DFT results

[r2SCAN] SbBN2 [#156], at p = 4 GPa: calculated band gap = 0.00 eV
[PBE0] zinc-blende copper(I) bromide: calculated band gap = 2.39 eV; vs observed: band gap = 3.08 eV (direct)
[HSE06@PBE] Hf2SrCaO6 [#123], at p = 2.5 GPa: calculated band gap = 5.61 eV
[AM05] ScCuSiO4 [#24], at p = 3 GPa: calculated band gap = 1.36 eV
[AM05] Cd2MgSSe2 [#44]: calculated band gap = 1.28 eV
[WC] AlGa5As6 [#156]: calculated band gap = 0.55 eV
[r2SCAN] BiVCdO6 [#2], lattice fixed to that of CdTaVO6: calculated band gap = 1.14 eV
[PBE] Nb2Hf3N5 [#166], at p = 3 GPa: calculated band gap = 0.00 eV
[r2SCAN] TlAsGe2N4 [#82], at p = 4 GPa: calculated band gap = 0.00 eV
[r2SCAN+D4] zinc-blende cadmium telluride [#216]: calculated band gap = 1.07 eV; vs observed: band gap = 1.49 eV (300 K)
[r2SCAN] LuTaO4 [P-4m2], at 5 GPa: calculated band gap = 2.47 eV
[HSE06] NbTaCu2O6 [#146], lattice fixed to that of Na2TaNbO6: calculated band gap = 2.41 eV
[PBEsol] TiSnSe4, sheet, +4.8% biaxial strain in its plane: calculated band gap = 0.00 eV
[PBEsol0] Sn2Ge2SSe3 [Pm], +2.4% uniaxial strain along [100] (remark: doubtful: the k-points may have missed a band edge, or a crossing of bands): calculated band gap = 1.75 eV
[PBEsol] Yb3YNi4Sb4 [P-43m], at 12 GPa: calculated band gap = 0.00 eV
[vdW-DF-cx] δ-Ni3Nb, +2.4% (010) biaxial strain: calculated band gap = 0.00 eV
[HSE06@PBE] wurtzite gallium phosphide: calculated band gap = 2.16 eV; vs observed: GaP (P63mc): band gap = 2.19 eV (nanostructure, film, 10 K, photoluminescence excitation)
[TPSS] LuRbSeTe [#25], lattice fixed to that of CsLuSeTe: calculated band gap = 1.80 eV
[LDA] ordered Mg0.25Zn0.75O [#121], +0.75% (100) biaxial strain: calculated band gap = 1.07 eV; vs observed: Mg0.25Zn0.75O (alloy, P63mc): band gap = 3.83 eV (film, optical absorption)
[HSE06@PBE] Ga3AlO6 [R32], R32 order with 38% unlike pairs: calculated band gap = 4.69 eV; vs observed: Al0.5Ga1.5O3 (alloy, monoclinic beta, C2/m): band gap = 5.15 eV (film, XPS energy loss onset)
[AM05] ordered HgS0.6Se0.4 [#160]: calculated band gap = 0.00 eV
[PBEsol] AlGa3P4 [P-43m]: calculated band gap = 1.48 eV
[HSE06] ordered AlP0.25As0.75 [#38], +2.25% biaxial strain in (001), no Poisson relaxation: calculated band gap = 2.07 eV
[GW (G0W0 from PBE)] MgKAs [#129]: calculated band gap = 1.63 eV